DFT results

formula & symmetry & case & functional & result & expt. \\
\hline
face-centered cubic iridium & - & - & LDA (VWN) & density of states within about 0.4 eV of the Fermi level 0.935 states/eV per atom; Drude plasma energy (mean over directions) 10.77 eV; resistivity times mean free path, ρλ (mean over directions) 3.657 10⁻¹⁶ Ω m² & Ir (Fm-3m): product of resistivity and mean free path 3.8 10⁻¹⁶ Ω m² (film, 295 K, by Fuchs' model, Fuchs-Sondheimer fit of resistivity against thickness) \\
trigonal PdInSn & P3m1, trigonal & neutral Sn-site vacancy, 27-atom supercell & DFT-PBE & density of states within about 0.4 eV of the Fermi level 0.467 states/eV per atom & - \\
hexagonal Na$_{2}$CuTiS$_{4}$ & P-6m2, hexagonal & neutral Cu-site vacancy, 32-atom supercell & DFT-PBEsol & density of states within about 0.4 eV of the Fermi level 0.609 states/eV per atom & - \\
HfTiN2 & P-3m1 & C substituting for N, 5.56% C & LAK & density of states within about 0.4 eV of the Fermi level 0.325 states/eV per atom & - \\
monoclinic InGaAlBSb$_{4}$ & Cm, monoclinic & Pb on the Ga site, 1 in every 4 substituted & DFT-PBE & density of states within about 0.4 eV of the Fermi level 0.151 states/eV per atom & - \\
triclinic Ta$_{2}$NbCN$_{2}$ & P1, triclinic & - & DFT-PBEsol & density of states within about 0.4 eV of the Fermi level 0.229 states/eV per atom & - \\
MgAgSb & F-43m & Si substituting for Sb, 1 in 8 & DFT (LDA) & density of states within about 0.4 eV of the Fermi level 0.155 states/eV per atom & - \\
monoclinic ordered W$_{0.6}$Mo$_{0.4}$N & Cm, monoclinic & - & DFT-PBEsol & density of states within about 0.4 eV of the Fermi level 0.521 states/eV per atom & - \\